Calculated properties

NbW2 (I4/mmm), (001) surface, 9.7 Å film
functional: GGA-PBEsol
calculated band-gap energy: 0.00 eV

hexagonal diamond silicon
functional: HSE
calculated band-gap energy: 1.00 eV
experiment: band gap 1.2 eV (4-layer polytype, optical transmission)

PdHfSi (Pnma, No. 62)
functional: DFT-LDA
calculated band-gap energy: 0.00 eV

Ta3W3C5 (Cm)
functional: r²SCAN
calculated band-gap energy: 0.00 eV

Hg3Zn3Te2SSe3 (P31m)
functional: GGA-PBE
calculated band-gap energy: 0.00 eV

Ti3CN2 (I4/mmm, No. 139), (001) facet, 12.7 Å thick film
functional: WC
calculated band-gap energy: 0.00 eV

Al2PSb (P3m1, No. 156), (11-20) facet, 6.1 Å thick film
functional: HSE06@PBE
calculated band-gap energy: 1.07 eV

MoSeTe (Cm, No. 8), two-dimensional crystal, 2 ML
functional: HSE06@PBE
calculated band-gap energy: 1.42 eV

ZnMgSe2 (P4/mmm, No. 123)
functional: HSE
calculated band-gap energy: 0.00 eV

sinoite (disilicon dinitride oxide), (010) facet, 8.3 Å thick film
functional: GGA-PBE
calculated band-gap energy: 2.98 eV

nickel (Ni) (Fm-3m, No. 225), (001) facet, 5.3 Å thick film
functional: GGA-PBE
calculated band-gap energy: 0.00 eV
experiment: bulk Ni (Fm-3m): band gap 0 eV (a metal, no gap)

MnP2SnSe4S2, two-dimensional crystal
functional: HSE
calculated band-gap energy: 1.83 eV

ZnHgSe2 (P3m1, No. 156), (11-20) facet, 8.3 Å thick film
functional: HSE03
calculated band-gap energy: 1.93 eV

CrSi2-type tantalum digermanide, (0001) facet, 11.2 Å thick film
functional: r²SCAN+rVV10
calculated band-gap energy: 0.00 eV
experiment: bulk TaGe2 (C40, P6222): band gap 0 eV (a metal, no gap)

GeSi3 (Pmc21, No. 26), (010) facet, 20.1 Å layer with hydrogen surface passivation
functional: HSE06@PBE
calculated band-gap energy: 1.19 eV

BiSb3Se2Te4 (Cm, No. 8)
functional: HSE
remark: doubtful: the step to a band edge, which was taken from another method's bands, may not hold here
calculated band-gap energy: 0.00 eV

SnGe4STe4 (R3m), (11-20) surface, 6.3 Å film
functional: GGA-PBEsol
calculated band-gap energy: 0.41 eV

rock salt strontium selenide, (110) facet, 11.0 Å thick film
functional: HSE06@PBE
calculated band-gap energy: 2.59 eV
experiment: bulk SrSe (NaCl type, Fm-3m): band gap 3.81 eV (single crystal, 2 K, indirect, X conduction band to Γ valence band)

gallium orthophosphate (GaPO4) (I-4, No. 82), (100) facet, 10.0 Å thick film
functional: MS2
calculated band-gap energy: 3.43 eV
experiment: bulk GaPO4 (P3121): band gap 7.1 eV

natisite-type lithium titanium silicate
functional: GGA-PBEsol
calculated band-gap energy: 3.34 eV

Si3CGe2 (P3m1, No. 156)
functional: r²SCAN
calculated band-gap energy: 0.00 eV

GaLi2 (Cmcm, No. 63), (010) facet, 9.4 Å thick film
functional: SCAN
calculated band-gap energy: 0.00 eV

thallium arsenic selenide (Tl3AsSe3) (R3m, No. 160)
functional: PBE0
calculated band-gap energy: 1.85 eV
experiment: band gap 1.3 eV

Cu3Ni2 (C2/m, No. 12), (100) facet, 10.8 Å thick film
functional: r²SCAN+rVV10
calculated band-gap energy: 0.00 eV